TiCo₂Al (P4/mmm), -2.4% uniaxial strain along [001], other dimensions held
functional: SevenNet-0 (machine-learned potential)
softest optical mode frequency at q = 0 (negative if unstable): 128.2 1/cm

NbMoN₂ (P-3m1), -1% uniaxial strain along [0001]
functional: DFT (LDA)
electronic DOS in a window of about ±0.2 eV centered on the Fermi energy: 0.371 states/eV per atom
E_strain: 2.497 meV per atom
uniaxial stress (tension positive): -7.914 GPa

T2-MgAl2C2 (P-3m1)
functional: MACE-MPA-0+D3(BJ) (machine-learned potential)
cell volume per atom: 11 Å3/atom
experiment: volume = 11.49 Å³/atom (298 K, diffraction)

InGaO₃ (R3c), +1.6% biaxial strain in the (0001) plane
functional: DFT (PBEsol)
cell volume per atom: 11 Å3/atom
experiment: unstrained InGaO3 (P63/mmc): volume = 11.42 Å³/atom (diffraction)

Ti3Hf2C2N3 (Imm2), +2% biaxial strain in the (001) plane
functional: DFT (r2SCAN)
remark: doubtful
E_strain: 15.22 meV per atom

PbTiO2S (P4mm), at 5 GPa
functional: DFT (PBE)
cell parameter a: 3.814 Å
unit-cell parameter c: 5.576 Å
ρ: 6.532 g/cm³
mean distance to the closest neighbouring atom: 2.138 Å
shortest center-to-vertex distance in the Pb coordination polyhedron: 2.557 Å
maximum first-shell Pb–neighbour separation r_max: 2.557 Å

wurtzite GaN (P63mc)
functional: DFT (PBEsol)
remark: without LO-TO splitting
maximum zone-center phonon frequency (no LO-TO splitting): 677 1/cm
experiment: highest zone-centre phonon = 692 cm⁻¹ (300 K, inelastic x-ray scattering)

L12 TiPt3 (Pm-3m)
functional: EAM (force field)
softest optical mode frequency at q = 0 (negative if unstable): 92.20 1/cm

dimagnesium germanide (Mg₂Ge) (Fm-3m), on the lattice of Mg2Sn
functional: PBE+D3
calculated band gap Eg: 0.2 eV
experiment: unstrained Mg2Ge (Fm-3m): band gap = 0.57 eV (0 K, indirect)

Li₈VO₆ (R-3)
functional: TPSS
remark: doubtful
electronic DOS in a window of about ±0.4 eV centered on the Fermi energy: 0.204 states/eV per atom
DOS spin polarization near EF: 99.74 %

Al₂GaP₂As (P3m1), +3% biaxial strain in the (10-10) plane
functional: DFT (PBE)
calculated band gap Eg: 1.0 eV

SnGeO₂ (P2₁/m)
functional: DFT (LDA)
remark: doubtful
average electron effective mass: 0.53 m_0

Au₃Ag₃Sn₂ (P-6m2)
functional: PET-OMat-S (machine-learned potential)
cell volume per atom: 20 Å3/atom

Ba₃Al₂In₂ (Immm)
functional: DFT (r2SCAN)
ρ: 4.429 g/cm³
mean distance to the closest neighbouring atom: 3.119 Å
cell parameter a: 4.745 Å
b-axis lattice constant: 5.254 Å
unit-cell parameter c: 20.92 Å
average distance from the In site to its 2 nearest neighbors: 2.768 Å

BaCd (Pm-3m)
functional: DFT (PBE)
electronic DOS in a window of about ±0.2 eV centered on the Fermi energy: 0.749 states/eV per atom
average electron speed at the Fermi level: 5.970 10⁵ m/s

CsMn₂P₂ (I4/mmm), spins alternating (110) planes
functional: DFT (LDA)
magnetization M: 0.0 μB per atom